| Compound | Space group | Functional | Calculated bandgap energy [eV] | experiment |
|---|---|---|---|---|
| hexagonal GaN | - | GLLB-SC | 2.9 | band gap = 3.5 eV (wurtzite) |
| wurtzite AlN | P63mc, No. 186 | PBE0 | 6.3 | band gap = 6.2 eV (2H, 300 K) |